Simulation summary

wurtzite zinc telluride was studied in SCAN, where its theoretical smallest direct gap equals 1.436 eV. When ZnTe (P63mc) is measured, the band gap is 2.3 eV (nanostructure, micro-photoluminescence of single nanowires at room temperature).
Hf2TiSnO8 [P-42m, no. 111] was studied in revTPSS, where its theoretical bandgap energy equals 3.3 eV.
Ga3AlO6 [Cm] (+0.75% shear strain between [100] and [010]) was studied in PET-OMAD-S (machine-learned potential), where its E_strain equals 0.182 meV atom⁻¹ and its τ_shear equals 0.758 GPa.
Within PET-OMat-S (machine-learned potential), Fe3MnB2 [Fmm2, no. 42] is found to have an E_f of -0.3 eV/atom.
Mg2ZrVS6 [R3] was studied in PET-OMat-S (machine-learned potential), where its lowest q = 0 optical phonon frequency ν_opt (minus sign if imaginary) equals 92.25 cm^-1.
ZrNb2N3 [I4/mmm, no. 139] was studied in LDA (remark: doubtful: it includes the strain energy of another functional's geometry), where its E_f equals -1.7 eV/atom.
MoPdGe [P4/nmm, no. 129] was studied in PET-MAD-S 1.6 (machine-learned potential), where its incompressibility equals 167 GPa.
Cs5RbBr6 [P2/m] was studied in PET-MAD-S 1.6 (machine-learned potential), where its E_f equals -2.1 eV/atom.
RbCuTiN2 [P-4m2, no. 115] (uniaxial [100] strain of +3%, laterally clamped) was studied in GGA-PBEsol, where its harmonic average of the effective mass of holes over crystal directions equals 1.159 mₑ, its E_strain equals 7.942 meV atom⁻¹ and its axial stress under uniaxial loading (tensile positive) equals 5.202 GPa.
In2SiGeO7 [Cm, no. 8] (uniaxial [001] strain of +1.6%, laterally clamped) was studied in GGA-PBEsol (remark: doubtful), where its harmonic average of the effective mass of holes over crystal directions equals 1.754 mₑ.
PdAuAg6 [P4/mmm] (-2.4% biaxial strain in the (001) plane, other dimensions held) was studied in r²SCAN, where its mean NN distance equals 2.817 Å, its minimum first-shell coordination distance d_min of Pd equals 2.817 Å and its distance from palladium to the furthest atom in its first coordination sphere equals 2.828 Å.
GaAlB2N4 [Cm, no. 8] (Cm chemical order, 46% hetero-pairs) was studied in GGA-PBEsol, where its V/N equals 8 A^3/atom.
Pb5SSe4 [R3m] was studied in GGA-PBEsol, where its E_f equals -0.3 eV/atom.
LiPF4 [P-43m, no. 215] was studied in HSE06@PBE, where its theoretical smallest direct gap equals 4.809 eV.
BaSrMg4As4 [P-3m1, no. 164] was studied in PET-MAD-S 1.6 (machine-learned potential), where its arithmetic mean of the Voigt and Reuss shear moduli equals 36.43 GPa, its E_Hill equals 86.67 GPa, its stiffness matrix element C11 equals 94.05 GPa, its stiffness matrix element C12 equals 23.62 GPa, its stiffness matrix element C13 equals 23.65 GPa and its stiffness matrix element C33 equals 88.95 GPa.
Ga5Al3N3As5 [P3m1, no. 156] was studied in PET-OMAD-S (machine-learned potential), where its arithmetic mean of the Voigt and Reuss shear moduli equals 36.63 GPa, its E_Hill equals 96.31 GPa, its stiffness matrix element C11 equals 125.0 GPa, its stiffness matrix element C12 equals 66.02 GPa, its stiffness matrix element C13 equals 55.79 GPa and its stiffness matrix element C33 equals 179.7 GPa.
3C-silicon carbide [F-43m, no. 216] was studied in GGA-PBE, where its ρ_calc equals 3.171 g/cm3, its mean NN distance equals 1.896 Å, its unit-cell parameter a equals 4.379 Å and its ⟨d⟩ from the Si site to its 4 NNs equals 1.896 Å. Experimentally, SiC (F-43m) has a density of 3.21 g/cm³ (β, cubic, theoretical) and a = 4.36 Å (3C, 300 K).
A sheet of WSe2 was studied in GGA-PBE, where its electron affinity (EA) equals 3.5 eV.
FeRhNiAl [Pmmm, no. 47] (fixed FeRhPtAl cell) was studied in GGA-PBEsol, where its mean NN distance equals 2.618 Å and its ⟨d⟩ from the Ni site to its 12 NNs equals 2.687 Å.
InGaS2 [P-6m2] (-2.25% uniaxial strain along [1-100]) was studied in vdW-DF-cx, where its harmonic average of the effective mass of holes over crystal directions equals 0.366 mₑ.
HgClI [P-4m2, no. 115] ([100]–[001] shear strain: +3%) was studied in PBE+D3(BJ), where its theoretical bandgap energy equals 0.7 eV.
Within MACE-MPA-0 (machine-learned potential), GeScSbTe4 [I-4m2, no. 119] (under uniaxial strain of -0.75% in the [001] direction) is found to have an E_strain of 0.420 meV atom⁻¹ and an axial stress under uniaxial loading (tensile positive) of -0.587 GPa.
InAuS [Cmme] was studied in LDA, where its ρ_calc equals 7.243 g/cm3, its mean NN distance equals 2.431 Å, its unit-cell parameter a equals 5.974 Å, its unit-cell parameter b equals 10.38 Å and its ⟨d⟩ from the Au site to its 2 NNs equals 2.287 Å.
Al2PAs [R3m, no. 160] (uniaxial [11-20] strain of +1.5%, laterally clamped) was studied in GGA-PBE, where its mean NN distance equals 2.416 Å, its minimum first-shell coordination distance d_min of P equals 2.392 Å and its distance from phosphorus to the furthest atom in its first coordination sphere equals 2.433 Å.